(0001) HfO3V surface [R-3, no. 148] | r2SCAN meta-GGA | surface energy: 1.24 J/m²
Ti2CuAl5 [P4/mmm] | r2SCAN meta-GGA | theoretical density: 4.08 g/cm³ | energy relative to competing phases: -15 meV/atom | E_coh per atom: 4.34 eV/atom | N(EF): 0.33 per eV per atom
orthorhombic OPb | G0W0@r²SCAN | computed G0W0 band gap: 3.20 eV [experiment: band gap = 2.7 eV (at an unstated temperature)]
C40 VSi2 [P6222], (11-21) surface | r2SCAN meta-GGA | surface energy: 2.05 J/m²
GaTeY2 [Cmcm, no. 63] | r²SCAN+rVV10 | net spin moment: 0.04 μB per atom
Ni5Pa [P6/mmm, no. 191] | r2SCAN meta-GGA | bulk modulus B: 200 GPa
BeCo3Ge3Ni2 [P3m1, no. 156] | r2SCAN meta-GGA | formation enthalpy: -0.05 eV/atom
InGaTe2 [R3m] | r2SCAN meta-GGA | theoretical density: 5.29 g/cm³ | energy relative to competing phases: 25 meV/atom | E_coh per atom: 2.88 eV/atom
ZnIn2GeN4 [I-4] | r2SCAN meta-GGA | atomic volume: 13.3 A^3/atom
Mn11As2O16 [C2/m] | r²SCAN+U | theoretical density: 4.90 g/cm³ | energy relative to competing phases: 65 meV/atom
(010) Co2NS4 surface [Pca21, no. 29] | r²SCAN+rVV10 | surface energy: 0.12 J/m²
(0001) HSi surface [P-3m1, no. 164] | r²SCAN+rVV10 | surface energy: 0.08 J/m²
Au3Cu6Pt3Y [Imm2, no. 44] | DFT-LDA | formation enthalpy: -0.32 eV/atom
InNdO3 [R3c, no. 161] | r2SCAN meta-GGA | shear modulus G: 55 GPa | Young modulus: 145 GPa
AlCuP4Si2 [I-4, no. 82] | HSE06 with spin-orbit coupling where it matters, averaged at 300 K, over all directions | avg. mh* at the HSE06 level: 0.54 mₑ
(110) Al4BiSb3 surface [I-42m, no. 121] | r2SCAN meta-GGA | surface energy: 0.60 J/m²
Si4Th3 [Immm, no. 71] | r2SCAN meta-GGA | net spin moment: 0.00 μB per atom
CoGaRhSc [F-43m, no. 216] | r2SCAN meta-GGA | bulk modulus B: 144 GPa
MAB phase AlB2Mn2 | r2SCAN meta-GGA | shear modulus G: 140 GPa | Young modulus: 314 GPa [experiment: shear modulus = 102 GPa (with 9 to 12 vol% of impurity phases, at 300 K, by resonant ultrasound spectroscopy, on a polycrystal), Young's modulus = 243 GPa (with 9 to 12 vol% of impurity phases, at 300 K, by resonant ultrasound spectroscopy, on a polycrystal)]
La3O24ThW6 [P-1, no. 2] | HSE06 hybrid DFT | formation enthalpy: -2.68 eV/atom
(110) zinc-blende AlAs surface | r²SCAN+rVV10 | valence band maximum below the vacuum level: 5.63 eV [experiment: AlAs (F-43m): ionisation energy = 6 eV]
(105) NaS3Y2 surface [Immm, no. 71] | r2SCAN meta-GGA | E_vac − EF: 2.40 eV
ordered GaSb0.75As0.25 [I-42m, no. 121] | r²SCAN+rVV10 | bulk modulus B: 60 GPa
Ni3In2S2 [R-3m] | r2SCAN meta-GGA | computed energy band gap: 0.00 eV